Calculated properties

In3Al4P7 (No. 160), +2.4% uniaxial strain parallel to [1-100]
functional: r2SCAN
atomic volume: 22.9 Å³/atom

YMoGa (No. 129)
functional: PBEsol
atomic volume: 19.7 Å³/atom

In4NP3 (No. 115)
functional: GFN1-xTB (tight binding)
atomic volume: 24.1 Å³/atom

Cs2RhClBr5 (No. 107)
functional: HSE12s
atomic volume: 35.1 Å³/atom

MgTe (No. 136)
functional: optB88-vdW
atomic volume: 35.4 Å³/atom
expt.: MgTe (P63mc): volume 33.00 Å³/atom (diffraction)

TaV2C2 (Immm)
functional: LDA
atomic volume: 11.0 Å³/atom

Ni5Al3 (No. 65), (100) in-plane biaxial strain of -1%
functional: OFR2
atomic volume: 11.2 Å³/atom

BaTa2P2 (No. 139)
functional: SOGGA11
atomic volume: 22.7 Å³/atom

Ba2CaWO6 (No. 12)
functional: HISS+SOC
atomic volume: 14.6 Å³/atom
expt.: Ba2CaWO6 (I4/m): volume 14.81 Å³/atom (diffraction)

NiAgIn4 (No. 123), under 1.5 GPa
functional: HSE06
atomic volume: 21.3 Å³/atom

Sr2NiSi3 (No. 25)
functional: r2SCAN
atomic volume: 22.2 Å³/atom

Co3ZnC (No. 221)
functional: LDA
atomic volume: 9.8 Å³/atom

Rb2KZrOF5 (No. 107)
functional: PBEsol
atomic volume: 19.1 Å³/atom

Ir4As4TeSe3 (No. 146)
functional: PBEsol
atomic volume: 18.0 Å³/atom

Sc3Ga2N5 (R-3m)
functional: BEEF-vdW
atomic volume: 10.9 Å³/atom

SrCd2N2 (P-3m1)
functional: PBEsol
atomic volume: 16.3 Å³/atom

HfZrGe2O8 (No. 8), under 5 GPa
functional: r2SCAN
atomic volume: 11.9 Å³/atom

PdPt5Ag2 (Immm), +0.8% uniaxial strain along [001]
functional: r2SCAN
atomic volume: 15.6 Å³/atom

B4P3Sb (No. 156), +1% uniaxial strain parallel to [1-100]
functional: HSE12s
atomic volume: 13.1 Å³/atom

Ti3AuRh2 (No. 123)
functional: PBEsol
atomic volume: 15.1 Å³/atom

V2Mo3 (No. 69)
functional: r2SCAN
atomic volume: 14.6 Å³/atom

InAl5P3N3 (No. 156)
functional: vdW-DF-cx
atomic volume: 16.3 Å³/atom

Ga5Al3N8 (No. 156)
functional: PET-OMAD-S (machine-learned potential)
atomic volume: 11.0 Å³/atom

Pb3Sn2S3Se2 (No. 160), under 2 GPa
functional: revPBE0+SOC
atomic volume: 26.5 Å³/atom

LaPdGa (P-6m2)
functional: r2SCAN
atomic volume: 23.0 Å³/atom

Sr3NF3 (No. 221)
functional: vdW-DF3-opt2
atomic volume: 19.3 Å³/atom

Zn2STe (P-4m2)
functional: Stillinger-Weber (force field)
atomic volume: 24.2 Å³/atom

Ca2Au2AsP (No. 8)
functional: r2SCAN
atomic volume: 21.9 Å³/atom

AgMnSe2 (No. 122)
functional: MACE-MPA-0 (machine-learned potential)
remark: not the ground state
atomic volume: 25.8 Å³/atom

MgNi2Al (P4/mmm)
functional: HSE06
atomic volume: 12.8 Å³/atom

GaSnSb (No. 164)
functional: SevenNet-l3i5 (machine-learned potential)
atomic volume: 32.0 Å³/atom

MnGa (No. 198), under 10 GPa
functional: HSE06
atomic volume: 14.2 Å³/atom